Computed values

## α-Sr2VO4 [I4/mmm]
LDA results
computed energy band gap: 0.00 eV
experiment: Sr2VO4 (I4/mmm): band gap = 0.2 eV (film, optical conductivity)

## tetragonal TaNb₂Mo₅ [#139]
LDA results
computed energy band gap: 0.00 eV

## tetragonal PtAl₄Sn [#123]
PBEsol results
computed energy band gap: 0.00 eV

## C15 TiCr₂, -3% isotropic strain within the (001) plane
HSE06 results
computed energy band gap: 0.00 eV